DFT results

1. YV2SbO6 in R3: PBE+U E_f -2.56 eV/atom
2. ordered Hg₀.₂₅Zn₀.₇₅Te in #156: PET-OMAD-S (machine-learned potential) E_f -0.32 eV/atom
3. ordered Mg₀.₅Zn₀.₅O in #12: PBE+D3(BJ) E_f -2.05 eV/atom
4. MgAg2 in Cmcm: PBEsol E_f -0.19 eV/atom
5. Pb₂Co₂RuMn in #164: PBEsol (remark: doubtful: it includes the strain energy of another functional's geometry) E_f 0.39 eV/atom
6. MgGeO₃ in #155: BLYP (remark: doubtful: it includes the strain energy of another functional's geometry) E_f -2.06 eV/atom [expt.: MgGeO3 (phase not stated): formation enthalpy -1208.3 kJ/mol (298 K)]
7. VFe₂As₃O₁₂ in #35: PBE+U E_f -1.77 eV/atom
8. Zn₂MgO₃ in #36, Cmc21 order with 56% unlike pairs: SevenNet-l3i5+D3(BJ) (machine-learned potential) E_f -1.87 eV/atom
9. Ti₂PbSrO₆ in #121: MACE-MPA-0 (machine-learned potential) E_f -2.88 eV/atom
10. ordered Sr₀.₅Ca₀.₅CuSe₂ in #123: MACE-MPA-0 (machine-learned potential) E_f -0.95 eV/atom
11. Y3InN4 in C2/c: MACE-MPA-0+D3(BJ) (machine-learned potential) E_f -1.38 eV/atom
12. Sc₂LaS₄I in #123: PBEsol E_f -1.83 eV/atom
13. α-TiO in C2/m: r2SCAN (remark: doubtful: it includes the strain energy of another functional's geometry) E_f -2.75 eV/atom [expt.: formation enthalpy -542.6 kJ/mol, or -2.812 eV/atom (298 K, Kubaschewski thermochemical tables)]
14. AgCo in #65: PBE E_f 0.50 eV/atom
15. WSnS₂Se₂ in #187: PBE+D3(BJ) E_f -0.35 eV/atom
16. Ru4Ge3Si in R3: r2SCAN E_f -0.36 eV/atom
17. Mn2SeTe in P-6m2: LAK (remark: doubtful: it includes the strain energy of another functional's geometry) E_f -0.53 eV/atom
18. hexagonal Ni₂Si: PBE E_f -0.50 eV/atom [expt.: Ni2Si (orthorhombic, Pnma): formation enthalpy -34.1 kcal/mol (298 K)]
19. ordered Sn₀.₅Ge₀.₂₅Si₀.₂₅O₂ in #35: SevenNet-l3i5 (machine-learned potential) E_f -1.80 eV/atom
20. Zr5TiN6 in P-3m1: r2SCAN+SOC (remark: doubtful: it includes the strain energy of another functional's geometry) E_f -1.92 eV/atom
21. ordered Ta₀.₅Nb₀.₅W in #47: rSCAN (remark: doubtful: it includes the strain energy of another functional's geometry) E_f -0.05 eV/atom
22. GaSb₂P₂As in #156: PBEsol E_f 0.14 eV/atom
23. TlTaO4 in Cmc21: PBEsol (remark: doubtful: it includes the strain energy of another functional's geometry) E_f -1.98 eV/atom
24. Si₅C₃Ge₂ in #119: PET-MAD-S 1.6 (machine-learned potential) E_f 0.18 eV/atom